compound & space group & case & method & calculated smallest valence-to-conduction band gap at the same k-point [eV] & observed \\
\hline
RbIO3 & Pmn21 & (100) surface, 12.6 Å film & HISS+SOC & 5.128 & bulk RbIO3 (R3m): optical gap = 4.0 eV (at an unstated temperature) \\